Simulation summary

SrCd (Pm-3m), +3.38% shear strain between [001] and [110] by DFT-PBEsol → resistivity at 300 K 20.2 μΩ cm
B2PSb (R3m), +3% uniaxial strain along [0001], other dimensions held by PBE+D3(BJ) (remark: doubtful: the gap is so narrow that the bands may be inverted) → hole mass (harmonic mean over directions) 0.265 m_e
Hf-Pd compound Hf2Pd (I4/mmm), -0.5% biaxial strain in the (001) plane by DFT (r2SCAN) → resistivity times mean free path, ρλ (in the basal plane) 12.05 10⁻¹⁶ Ω m², resistivity times mean free path, ρλ (along c) 12.07 10⁻¹⁶ Ω m², energy relative to the unstrained cell 0.715 meV/atom, mean in-plane stress, positive in tension -0.883 GPa
c-BP, +1% uniaxial strain along [111] by DFT-PBEsol → shear modulus (Hill average) 161.4 GPa, Young's modulus (Hill average) 364.8 GPa, energy relative to the unstrained cell 1.436 meV/atom, uniaxial stress, positive in tension 4.022 GPa, Poisson's ratio (Hill average) 0.130 [experiment: unstrained BP (F-43m): shear modulus = 136 GPa, Young's modulus = 324 GPa, Poisson's ratio = 0.19]
rock-salt MgO, +3% shear strain between [001] and [110] by HSE06@PBE → calculated band gap 6.35 eV [experiment: unstrained MgO (rock-salt, Fm-3m): band gap = 7.8 eV (approximate)]
In2AlN3 (I-4m2), +3.6% uniaxial strain along [001] by HSE06@PBE → calculated smallest direct gap 1.396 eV
Ta-W-Mo compound TaWMo2 (Fm-3m) by DFT (r2SCAN) → lowest optical phonon at the zone centre (negative if imaginary) 165.7 cm⁻¹, electron-phonon coupling constant λ 0.241, electrons' mean free path at 300 K 18.53 nm
CaBe2P2 (P-3m1), on the lattice of CaBe2As2 by HSE06@PBE → calculated smallest direct gap 2.554 eV
niobium aluminum carbide (NbAlC2) (P3m1) by DFT-PBE (remark: doubtful: the cell's symmetry or starting geometry may have kept it from a lower structure) → density of states within about 0.2 eV of the Fermi level 0.282 states/eV per atom, mean Fermi velocity 4.073 10⁵ m/s
defect chalcopyrite ZnGa2S4 (I-4) by DFT-PBEsol → mean electron effective mass 0.22 electron masses
α-GeTe (R3m), at 3 GPa by DFT (r2SCAN) → volume 25.6 Å³ per atom [experiment: GeTe (Fm-3m) at ambient pressure: volume = 27.16 Å³/atom (diffraction)]
Al3BN4 (P-43m) by DFT-PBEsol → density 3.319 g/cm³, mean distance to the nearest neighbour 1.736 Å, lattice constant a 4.197 Å, mean distance from B to its 4 nearest neighbours 1.649 Å, mean distance from Al to its 4 nearest neighbours 1.880 Å
sphalerite-type CdTe, at 3 GPa by MACE-MPA-0 (machine-learned potential) → volume 34.1 Å³ per atom [experiment: CdTe (F-43m) at ambient pressure: volume = 34.01 Å³/atom (diffraction)]
Mo2AsP (P-6m2) by PET-OMAD-S (machine-learned potential) → volume 14.9 Å³ per atom
LiYS2 (R-3m) by DFT (LDA) → volume 19.0 Å³ per atom
rubidium oxide (RbO2) (I4/mmm) by PBE+D3 → volume 21.0 Å³ per atom [experiment: volume = 21.23 Å³/atom (diffraction)]